Calculated properties

Within PBEsol, a (110) film of Cs2Ga2As2O (about 8 Å thick (on the ordered crystal's own axes), with Tl for the outermost Cs) is found to have an ionization energy of 4.58 eV.
Within HSE06, a neutral missing W atom in WMo2CrN4 (space group P-6m2) (32-atom cell) is found to have a density of states within about 0.4 eV of the Fermi level of 0.367 states/eV per atom.
Within PBEsol, a (100) slab of MoRuAl4 (space group Cmmm) (4.5 Å film) is found to have a work function of 4.48 eV.
Within PBEsol, AcLaTl2Se4 (space group P2/m) is found to have a volume of 31.9 Å³/atom.
Within r2SCAN, a (100) slab of BaCaCuO3 (space group C2/m) (18.6 Å film) (remark: doubtful) is found to have a work function of 1.87 eV.
Within HSE06, the (0001) surface of Zn4Al3 (space group P63/m) (9.2 Å film) is found to have a work function of 3.85 eV.
Within r2SCAN+D3(BJ), a neutral missing F atom (site 2 of 2) in AgVF6 (space group P4_2/mcm) (32-atom cell, from the pure elements) (remark: doubtful: it includes the strain energy of another functional's geometry) is found to have a formation energy of 2.79 eV.
A (100) slab of Pb4SnSe5 (space group Immm) (8.6 Å film) was studied in PBEsol, where its ionization energy equals 4.50 eV.
Within PBEsol, a (100) slab of Fr2SnI4 (space group I4/mmm) (9.2 Å film) is found to have a surface energy of 0.08 J/m2.
Within HSE06, the (100) surface of MgZn2Al2 (space group I4/mmm) (5.8 Å film) is found to have a work function of 4.11 eV.
Within BEEF-vdW, a (11-20) slab of Hf4InC2As (space group P-6m2) (8.3 Å film) (remark: doubtful: it includes the strain energy of another functional's geometry) is found to have a surface energy of 2.15 J/m2.
A (100) slab of Mg2Sn2GeO8 (space group C2/m) (10.0 Å film) was studied in HISS (remark: doubtful: it includes the strain energy of another functional's geometry), where its surface energy equals 0.76 J/m2.
A vanadium atom occupying a Ni lattice site in L12 Ni3Si (1 in 24) was studied in r2SCAN, where its lattice constant a equals 3.480 Å, its mean distance from the doped site to its 12 nearest neighbours equals 2.490 Å and its change in volume per atom equals 1.372 %.
The (010) surface of In4Sn5 (space group C2/m) (4.8 Å film) was studied in PBEsol, where its density of states within about 0.2 eV of the Fermi level equals 0.411 states/eV per atom.
Within rVV10, a Zn atom occupying a Hg lattice site in HgCN2 (space group P2_1/c) (12.5% Zn) is found to have a lattice constant a of 5.528 Å, a lattice constant b of 7.038 Å, a lattice constant c of 6.827 Å, a mean distance from the doped site to its 2 nearest neighbours of 2.005 Å and a change in volume per atom of -2.671 %.
Hf3Ru2NiGa2Al (space group Amm2) was studied in PBEsol, where its reflectance at 589 nm equals 50.93 %, its refractive index at 589 nm equals 3.242, its extinction coefficient at 589 nm equals 2.904, its refractive index at 193 nm equals 1.227 and its extinction coefficient at 193 nm equals 2.299.
Within HSEsol, ErPt (space group Pnma) is found to have a computed band gap of 0.00 eV.
Within HSE06, VSnO4 (space group I4_1md) is found to have a net magnetic moment of 0.17 μB/atom.
An Au atom occupying a Rh lattice site in V4Rh4Co (space group I4/mmm) (1 in 12) was studied in PET-OMat-S (machine-learned potential), where its substitution energy equals 0.86 eV.
A Co atom occupying a Ta lattice site in M-type LuTaO4 (space group C2/c) (1 in 4) was studied in PBEsol, where its substitution energy equals 9.07 eV.
Within PBEsol, Ru2O5 (space group C2/m) (remark: without LO-TO splitting) is found to have a highest zone-center phonon frequency of 805 cm-1.
Within PBEsol+DMFT, BeFeSi (space group I4mm) is found to have a largest lasting moment of a d shell in the paramagnet of 0.064 μB and a largest instantaneous moment of a d shell of 1.534 μB.
A Bi atom occupying a Sb lattice site (4-fold site) in Y2Ni4GeSb3 (space group P-4m2) (1 in 12) was studied in r2SCAN, where its density of states within about 0.4 eV of the Fermi level equals 0.466 states/eV per atom.
MoPAs (space group Cmc2_1) was studied in MACE-MPA-0 (machine-learned potential) (remark: without LO-TO splitting), where its highest zone-center phonon frequency equals 371 cm-1.
Within vdW-DF2, V5S8 (space group C2/m) (remark: doubtful: the moment doesn't fit the electron count, so bands are partly filled on this k-mesh) is found to have a largest spin moment on one atom of 1.595 μB. In the lab, it shows an ordered moment of 1.5 μB (for V, neutron diffraction).
A (110) slab of AuInSn (space group F-43m) (9.3 Å film) was studied in r2SCAN+SOC (remark: doubtful: it includes the strain energy of another functional's geometry), where its surface energy equals 0.55 J/m2.
Within HISS, a (110) slab of YRhGe (space group Pnma) (3.6 Å film) (remark: doubtful: it includes the strain energy of another functional's geometry) is found to have a surface energy of 1.61 J/m2.
Ag substituting for Zn in AuCu4Zn4 (space group I4/mmm) (1 in 12) was studied in r2SCAN (remark: doubtful), where its density of states within about 0.4 eV of the Fermi level equals 0.288 states/eV per atom.
Within HSE06, Rh3Cu (space group R-3m) is found to have a computed band gap of 0.00 eV.
A (001) slab of Sc2TaNbGe2 (space group P-4m2) (22.1 Å film) was studied in HSEsol (remark: doubtful: it includes the strain energy of another functional's geometry), where its surface energy equals 1.17 J/m2.
Within HSE06, an Au atom occupying a Ni lattice site (site 2 of 4) in MnFe6Ni7 (space group P4/mmm) (14.3% Au) is found to have a density of states within about 0.4 eV of the Fermi level of 0.419 states/eV per atom, a spin polarisation near the Fermi level of -53.90 % and a largest spin moment on one atom of 3.878 μB.
Within HSE12s, KZnSb (space group P-6m2) is found to have a computed widest gap near the Fermi level of 1.184 eV and a computed gap between filled and empty levels of 1.184 eV.